Simulation summary

In the lab, AgGaSSe (alloy, I-42d) shows a band gap of 2.33 eV (nanostructure, UV-vis absorption edge extrapolation). When orthorhombic AgGaSSe (I212121) is calculated with HSE, the theoretical widest gap near the Fermi level is 1.921 eV and the theoretical gap between filled and empty levels is 1.921 eV. When germanium replacing bismuth (site 2 of 2) in rhombohedral Y3BiO6 (R-3) (substituted fraction x = 1/4) is calculated with AK13, the theoretical widest gap near the Fermi level is 1.575 eV and the theoretical gap between filled and empty levels is 0.812 eV. As measured, undoped AgAlO2 (3-layer polytype, R-3m) has a band gap of 3.2 eV (powder, diffuse reflectance). When tin replacing aluminum in delafossite silver aluminum oxide (R-3m) (substituted fraction x = 1/7) is calculated with HSE, the theoretical widest gap near the Fermi level is 2.123 eV and the theoretical gap between filled and empty levels is 0.000 eV. When trigonal Mg2HgZnS4 (P3m1) is calculated with vdW-DF2, the theoretical widest gap near the Fermi level is 1.171 eV and the theoretical gap between filled and empty levels is 1.171 eV. When sulfur replacing oxygen (2-fold site) in rhombohedral In6TeO12 (R-3) (x_S = 8.33%) is calculated with DD-RSH-CAM, the theoretical widest gap near the Fermi level is 2.827 eV and the theoretical gap between filled and empty levels is 2.827 eV. When nickel replacing aluminum in monoclinic aluminium niobate (C2/m) (substituted fraction x = 1/6) is calculated with r²SCANh (remark: doubtful), the theoretical widest gap near the Fermi level is 2.127 eV. We ran r²SCAN on a neutral missing cadmium atom (site 6 of 7) in trigonal Cd7ZnSe5Te3 (P3m1) (48-atom simulation cell) (remark: doubtful) and found that its theoretical widest gap near the Fermi level is 0.470 eV. When orthorhombic MgCdTe2 (Pmc21) is calculated with GW (G0W0 from HSE06), the theoretical widest gap near the Fermi level is 2.696 eV and the theoretical gap between filled and empty levels is 2.696 eV. We ran r²SCAN+D3(BJ) on trigonal Hf2ZrTi2S10 (P-3m1) and found that its theoretical widest gap near the Fermi level is 0.588 eV and its theoretical gap between filled and empty levels is 0.588 eV. We ran r²SCAN+D3(BJ)-ATM on silicon replacing boron in a sheet of BSe (boron monoselenide) (substituted fraction x = 1/32) and found that its theoretical widest gap near the Fermi level is 2.723 eV and its theoretical gap between filled and empty levels is 0.000 eV. When monoclinic La2NiPtO6 (C2/m) is calculated with DD-RSH-CAM (remark: not the ground state), the theoretical widest gap near the Fermi level is 3.929 eV, the theoretical gap between filled and empty levels is 3.929 eV and the largest spin moment on one atom is 1.825 μB. When bismuth replacing silicon in orthorhombic Zn2SnSiN4 (Pmn21) (substituted fraction x = 1/4) is calculated with MS-B86bl, the theoretical widest gap near the Fermi level is 0.411 eV and the theoretical gap between filled and empty levels is 0.000 eV. Experimentally, undoped Mg3N2 (Ia-3) has a band gap of 2.8 eV. We ran HSE on selenium replacing nitrogen (site 1 of 2) in anti-bixbyite magnesium nitride (substituted fraction x = 1/16) and found that its theoretical widest gap near the Fermi level is 2.485 eV and its theoretical gap between filled and empty levels is 0.000 eV. We ran rev-vdW-DF2 on a neutral missing nitrogen atom (next to 1 Al and 5 Sc) in monoclinic YSc4AlN6 (Pm) (24-atom simulation cell) and found that its theoretical widest gap near the Fermi level is 0.509 eV and its theoretical gap between filled and empty levels is 0.000 eV. When Au substituting for Cd (site 1 of 3) in Cd3Zn2S4Te (C2) (1 in 9) is calculated with r²SCAN+D3(BJ) (remark: doubtful), the theoretical widest gap near the Fermi level is 0.311 eV. We ran WC on tellurium replacing selenium in monoclinic AlSeAt (C2/m) (substituted fraction x = 1/12) and found that its theoretical widest gap near the Fermi level is 1.061 eV and its theoretical gap between filled and empty levels is 1.061 eV. We ran HSE06+D3(BJ) on monoclinic YBiCl6 (C2) and found that its theoretical widest gap near the Fermi level is 5.137 eV and its theoretical gap between filled and empty levels is 5.137 eV. We ran HSE on a neutral Se vacancy in MgZn5S5Se (P3m1) (48-atom cell) and found that its theoretical widest gap near the Fermi level is 1.800 eV and its theoretical gap between filled and empty levels is 1.800 eV. We ran rVV10 on a neutral Ti interstitial in TiSnPtS6 (Cm) (27-atom cell) and found that its theoretical widest gap near the Fermi level is 0.544 eV and its theoretical gap between filled and empty levels is 0.038 eV. We ran r²SCAN on a neutral missing fluorine atom in triclinic CrVP2O8F2 (P-1) (28-atom simulation cell) (remark: doubtful) and found that its theoretical widest gap near the Fermi level is 0.462 eV. When Cd substituting for Ga (site 2 of 2) in ScGa2N3 (Cmc21) (1 in 8) is calculated with GGA-PBEsol (remark: doubtful: it relaxed to a cell whose proportions differ from the given one's by over 8%), the theoretical widest gap near the Fermi level is 1.996 eV and the theoretical gap between filled and empty levels is 0.000 eV. We ran HSEsol on cubic Ra2TlTaO6 (Fm-3m) and found that its theoretical widest gap near the Fermi level is 3.904 eV and its theoretical gap between filled and empty levels is 3.904 eV. We ran HSE on the neutral hydrogen interstitial in triclinic Na4TiO4 (sodium orthotitanate) (P-1) (36-atom simulation cell) and found that its theoretical widest gap near the Fermi level is 4.381 eV and its theoretical gap between filled and empty levels is 0.000 eV. We ran r²SCAN on a neutral missing gallium atom in tetragonal Nb2Co2GaBi (I-42d) (24-atom simulation cell) and found that its theoretical widest gap near the Fermi level is 0.394 eV and its theoretical gap between filled and empty levels is 0.000 eV. When a neutral As vacancy in BaCa2As2O8 (R-3) (26-atom cell) is calculated with GGA-PBEsol (remark: doubtful: the cell, or its vacuum, may be too small for this result), the theoretical widest gap near the Fermi level is 2.377 eV and the theoretical gap between filled and empty levels is 0.605 eV. When germanium replacing indium (site 2 of 2) in monoclinic In2GaAl3P6 (Pm) (substituted fraction x = 1/4) is calculated with HSE, the theoretical widest gap near the Fermi level is 1.168 eV and the theoretical gap between filled and empty levels is 0.000 eV. When barium replacing lanthanum in monoclinic LaNi2O4 (C2/c) (substituted fraction x = 1/4) is calculated with HISS (remark: doubtful: the cell isn't fully relaxed), the theoretical widest gap near the Fermi level is 1.078 eV, the theoretical gap between filled and empty levels is 1.078 eV, the net spin moment of the cell is 5 μB and the largest spin moment on one atom is 0.892 μB. We ran HSE on a neutral missing indium atom (site 2 of 2) in monoclinic ScInAlN3 (P2/m) (48-atom simulation cell) (remark: doubtful: the moment doesn't fit the electron count, so bands are partly filled on this k-mesh) and found that its theoretical widest gap near the Fermi level is 2.106 eV, its theoretical gap between filled and empty levels is 0.000 eV, its net spin moment of the cell is 1.5 μB and its largest spin moment on one atom is 0.197 μB. When Cd3ZnSe3Te (Pm) is calculated with r²SCAN+D3(BJ)-ATM, the theoretical widest gap near the Fermi level is 1.179 eV and the theoretical gap between filled and empty levels is 1.179 eV. We ran B3LYP on tungsten replacing molybdenum (site 1 of 3) in hexagonal Mo2STe3 (P-6m2) (substituted fraction x = 1/12) and found that its theoretical widest gap near the Fermi level is 0.439 eV and its theoretical gap between filled and empty levels is 0.439 eV. When undoped InSb (sphalerite, F-43m) is measured, the band gap is 0.17 eV (300 K, direct). We ran rev-vdW-DF2+U on Gd substituting for In in zinc-blende InSb (F-43m) (25% Gd) and found that its theoretical widest gap near the Fermi level is 0.298 eV and its theoretical gap between filled and empty levels is 0.298 eV. When a neutral sulfur antisite on the tin site in orthorhombic Ba3SnS4 (Pmm2) (32-atom simulation cell) is calculated with r²SCAN, the theoretical widest gap near the Fermi level is 1.725 eV and the theoretical gap between filled and empty levels is 1.725 eV.